formula; symmetry; case; method; calculated lowest direct bandgap [eV]; measured
SSeTeZn3; Imm2, orthorhombic; -; r2SCAN+D3(BJ); 1.615; -
Sb2SeTe2; P-1, triclinic; 2D form, 1L; HSE06+D3; 1.172; bulk Sb2SeTe2 (R-3m): band gap = 0.34 eV (296 K, optical transmission)
Al2SiTe (110) surface; I-42d, tetragonal; 10.5 Å thick film; HISS; 1.443; -
Hg5S2Se2Te; I-4m2; (100) surface, 8.7 Å film; DFT-HSE06; 1.165; -